With r²SCAN, we obtain for cubic Al1 Ir7 (No. 225) a lattice parameter along the a axis of 7.670 angstrom, a mass density of 20.21 g/cc and a mean NN distance of 2.712 angstrom.
Calculations on rhombohedral F1 Te1 Y1 (No. 166) with HSE06 yield a lattice parameter along the a axis of 4.148 angstrom, a lattice parameter c of 29.50 angstrom, a mass density of 5.338 g/cc and a mean NN distance of 2.708 angstrom.
Experimentally, Ag2 O4 Si1 Zn1 (Pc) has a = 5.42 Å (powder X-ray diffraction, on the paper's own axes). With HSE06, we obtain for monoclinic Ag2 O4 Si1 Zn1 (No. 7) (-3% biaxial strain in the (001) plane) a lattice parameter along the a axis of 5.302 angstrom, a b lattice parameter of 5.373 angstrom, a lattice parameter c of 8.949 angstrom, a mass density of 6.011 g/cc, a mean NN distance of 1.853 angstrom and a shortest O nearest-neighbour distance of 1.630 angstrom.
With r²SCAN, we obtain for GeSiCSn (P3m1) (at 10 GPa) a lattice parameter along the a axis of 3.610 angstrom, a lattice parameter c of 6.027 angstrom, a mass density of 5.649 g/cc, a mean NN distance of 2.054 angstrom, a shortest Si nearest-neighbour distance of 1.870 angstrom and a distance from silicon to the furthest atom in its first coordination sphere of 1.870 angstrom.